{"compound": "K3Na2Cl5", "space_group": "#71", "system": "[010] axis strained uniaxially by +1%", "method": "HSE06@PBE", "calculated smallest direct gap [eV]": 6.381}
{"compound": "Na3ScI6", "space_group": "#225", "system": "P = 6 GPa", "method": "HSE", "calculated smallest direct gap [eV]": 3.026}
{"compound": "WMoS2Se2", "space_group": "Cm", "system": "+1% biaxial strain in the (100) plane", "method": "GW (G0W0@PBE)", "calculated smallest direct gap [eV]": 1.554, "experiment": "WMoS2Se2 (alloy, P63/mmc): optical gap 1.74 eV (nanostructure, UV-Vis absorbance)"}
{"compound": "4H-SiC", "space_group": "P63mc", "method": "r²SCAN+D4", "calculated smallest direct gap [eV]": 3.796, "experiment": "SiC (3C, F-43m): smallest direct gap 6.0 eV (298 K)"}